First-principles data

| compound | symmetry | case | method | remark | result | experimental value |
|---|---|---|---|---|---|---|
| TiHfCN | R3m, rhombohedral | +3% uniaxial deformation along [0001], cell otherwise fixed | DFT-PBE | - | N(E) within ~0.2 eV of EF 0.323 states/eV per atom; average Fermi velocity 6.277 10⁵ m/s; strain-induced change in total energy 14.53 meV per atom; axial stress under uniaxial loading (tensile positive) 13.71 GPa | - |
| CdSnAs2 | R-3m | - | PBEsol+SOC | - | N(E) within ~0.2 eV of EF 0.543 states/eV per atom; average Fermi velocity 7.722 10⁵ m/s | - |
| BaPbHf2O6 | P4/mmm | -3% biaxial strain in the (001) plane | DFT-PBEsol | - | strain along the (001) plane normal 1.685 % | - |
| Mn2PtNi9 | P4/mmm | - | PET-OMat-S (machine-learned potential) | - | Voigt–Reuss–Hill shear modulus 87.06 GPa; E_VRH 225.5 GPa; C11 251.7 GPa; C12 151.7 GPa; C13 147.3 GPa; C33 252.4 GPa | - |
| 2H-silicon carbide | P63mc, hexagonal | (0001) plane strained biaxially by +1.5% | DFT-PBE | - | lowest zone-center optical phonon frequency (negative if imaginary) 268.7 cm-1 | - |
| Ga7P4As2Sb | Cm, monoclinic | - | DFT-r2SCAN | doubtful | harmonic average of the effective mass of holes over crystal directions 0.203 m₀ | - |
| Hf3SnO8 | C222 | on the lattice of Hf3TiO8 | DFT-r2SCAN | - | ⟨dNN⟩ 2.020 Å; mean distance d_avg of the 6 nearest atoms from the Sn site 2.039 Å | - |
| Al3NP2 | C222, orthorhombic | - | MACE-MPA-0 (machine-learned potential) | - | ΔHf -0.76 eV per atom | - |
| Ga2AlP3 | P3m1 | - | HSEsol | - | theoretical direct band gap 2.597 eV | - |
| LiFeP | P4/nmm, tetragonal | - | PET-MAD-S 1.6 (machine-learned potential) | without LO-TO splitting | highest-frequency Γ mode without LO–TO splitting 413 cm-1 | - |
| Cd2InGa3O8 | R-3m, rhombohedral | - | DFT-PBEsol | doubtful | harmonic average of the effective mass of holes over crystal directions 2.551 m₀ | - |
| lanthanum zinc titanate | R-3, rhombohedral | - | HSE03 | - | theoretical direct band gap 4.474 eV | La2ZnTiO6 (P21/c): band gap = 3.9 eV (powder, diffuse reflectance) |
| RuCoNiGe6 | Imm2, orthorhombic | constrained to the RuCoNiSi6 lattice | PW91 | - | N(E) within ~0.2 eV of EF 0.352 states/eV per atom | - |
| Cd2Hg3Se2Te3 | Imm2, orthorhombic | under biaxial strain of +3% in the (001) plane, other dimensions fixed | DFT-PBEsol | - | theoretical band gap 0.00 eV | - |
| wurtzite indium phosphide | P63mc, hexagonal | (0001) plane strained biaxially by -1% | PBE+D3(BJ) | - | strain-induced change in total energy 2.221 meV per atom; average in-plane normal stress (+ tensile, − compressive) -1.389 GPa | - |
| CaHfO2F2 | R3m, rhombohedral | -1.6% [11-20] uniaxial strain | DFT-PBE | - | average volume per atom 12.4 Å3/atom | - |
| NaMnAs | P4/nmm | +1.2% biaxial strain in the (110) plane | DFT-PBEsol | - | average volume per atom 19.4 Å3/atom | unstrained NaMnAs (P4/nmm): volume = 20.87 Å³/atom (diffraction) |
| ordered AlP0.6As0.4 | R3m, rhombohedral | - | DFT-PBE | - | harmonic average of the effective mass of holes over crystal directions 0.302 m₀; Voigt–Reuss–Hill shear modulus 44.02 GPa; E_VRH 110.7 GPa; C11 143.0 GPa; C12 47.13 GPa | - |
| ordered Ge0.25Si0.75O2 | C2/m, monoclinic | under biaxial strain of +2.25% in the (010) plane, other dimensions fixed | DFT-PBE | - | theoretical band gap 3.19 eV | - |
| tungsten triselenide | P6/mmm, hexagonal | - | WC | - | average volume per atom 32.1 Å3/atom | - |
| B5P3As2 | R3m | +2% biaxial strain in the (0001) plane | SCAN | - | average volume per atom 12.8 Å3/atom | - |
| selenium | P3121, trigonal | (0001) plane strained biaxially by +1% | PBE+D3(BJ) | - | lowest zone-center optical phonon frequency (negative if imaginary) 123.3 cm-1 | - |
| SnZnS2 | R-3m, rhombohedral | - | r²SCAN+rVV10 | - | theoretical band gap 1.23 eV | - |
| indium antimonide | F-43m, cubic | constrained to the GaSb lattice | TPSS | - | theoretical direct band gap 0.798 eV | unstrained InSb (F-43m): band gap = 0.16 eV |